Computed values

YIn3Al2N6 [Cm]
functional: rev-vdW-DF2
harmonic mean of the directional hole effective masses: 1.141 m0

PdAg3 [I4/mmm], +1.5% uniaxial strain along [001]
functional: EAM (force field)
remark: without LO-TO splitting
ω_max(Γ): 183 cm⁻¹

alpha-quartz silicon dioxide, at 5 GPa
functional: non-SCC DFTB (tight binding)
cell volume per atom: 10.8 Å3/atom
lab value: SiO2 (P3121) at ambient pressure: volume 12.58 Å³/atom (diffraction)

Cs3Rb2Br2I3 [I4/mmm], +0.8% uniaxial strain along [001]
functional: DFT (PBEsol)
cell volume per atom: 49.8 Å3/atom

cubic perovskite lead titanium oxide
functional: revPBE
remark: doubtful: it includes the strain energy of another functional's geometry
ΔEf: -2.10 eV/atom
lab value: PbTiO3 (P4mm): formation enthalpy -2.468 eV/atom (single crystal, 298 K, Knudsen effusion mass spectrometry with DSC heat capacities)

NbNO [I4_1md], +3% biaxial strain in the (001) plane, other dimensions held
functional: PET-MAD-S 1.6 (machine-learned potential)
E(ε) − E(0): 35.15 meV/atom
average in-plane stress (tensile positive): 13.91 GPa

InAlAsSb [Pmm2], on the lattice of InGaAsSb
functional: DFT (PBEsol)
calculated Eg (direct): 0.184 eV

AlGa3P4 [P-43m], +2.4% biaxial strain in the (001) plane
functional: GFN1-xTB (tight binding)
E(ε) − E(0): 7.920 meV/atom
average in-plane stress (tensile positive): 2.325 GPa

CoPt3Ni2Cu6 [Pmm2], +2.4% biaxial strain in the (100) plane
functional: DFT (PBE)
density of states N(E) averaged over approximately EF ± 0.4 eV: 0.815 states/eV per atom
electron spin polarization in an energy window around EF: -22.30 %
largest on-site spin moment: 1.711 Bohr magnetons

SnSi3O8 [C2/m], +2% biaxial strain in the (010) plane, other dimensions held
functional: DFT (PBEsol)
lowest zone-centre optic mode frequency (negative when imaginary): 134.8 cm⁻¹
mean clamped-ion dielectric constant: 3.827
isotropically averaged refractive index n(λ → ∞): 1.956

BeCd3S2Se2 [P3m1]
functional: HSE06@PBE
calculated Eg (direct): 1.812 eV

Ti6AlSiC4 [P-6m2]
functional: DFT-LDA
density of states N(E) averaged over approximately EF ± 0.4 eV: 0.312 states/eV per atom

zeta′-Au5Sn
functional: PET-MAD-S 1.6 (machine-learned potential)
cell volume per atom: 18.6 Å3/atom
lab value: volume 17.88 Å³/atom (diffraction)

CaTiO2F2 [R3m]
functional: SevenNet-0 (machine-learned potential)
remark: without LO-TO splitting
ω_max(Γ): 719 cm⁻¹

HfZrTiSe6 [P3m1]
functional: DFT (PBEsol)
remark: doubtful
density of states N(E) averaged over approximately EF ± 0.2 eV: 0.469 states/eV per atom

Ca2TiMoO6 [Fm-3m]
functional: DFT (PBEsol)
cell volume per atom: 11.7 Å3/atom

CrFeBr6, atomically thin sheet, -1.6% biaxial strain in its plane
functional: DFT (PBEsol)
remark: not the ground state
conduction band minimum below the vacuum level: 6.10 eV

LaNiO3 [R-3c]
functional: RPBE
density of states N(E) averaged over approximately EF ± 0.2 eV: 0.327 states/eV per atom
electron spin polarization in an energy window around EF: -28.19 %
largest on-site spin moment: 0.468 Bohr magnetons

Ga4Te3S [Cmmm]
functional: DFT (PBEsol)
remark: doubtful: the gap is so narrow that the bands may be crossed or inverted
calculated Eg (direct): 0.036 eV

Ca2RuO4 (dicalcium ruthenate) [Cmce]
functional: HSEsol
net magnetization: 0.29 μ_B/atom

Ge2SbGaTe5 [P3m1], +2.4% uniaxial strain along [0001], other dimensions held
functional: DFT (r2SCAN)
density of states N(E) averaged over approximately EF ± 0.2 eV: 0.283 states/eV per atom

GeZrTi2O8 [Imm2]
functional: DFT (PBE)
crystal density: 4.852 g cm⁻³
mean nearest-neighbour distance: 1.949 Å
lattice constant a: 6.562 Å
lattice parameter b: 6.648 Å
unit-cell edge length c: 6.082 Å
mean Ge-site bond distance (CN = 6): 1.942 Å

RuCo3Si8 [C2/m]
functional: GFN1-xTB (tight binding)
lowest zone-centre optic mode frequency (negative when imaginary): -32.66 cm⁻¹

ZrTaNbVC4 [R3m], +2% biaxial strain in the (0001) plane
functional: r²SCAN+D3(BJ)-ATM+SOC
remark: doubtful: it includes the strain energy of another functional's geometry
E(ε) − E(0): 8.757 meV/atom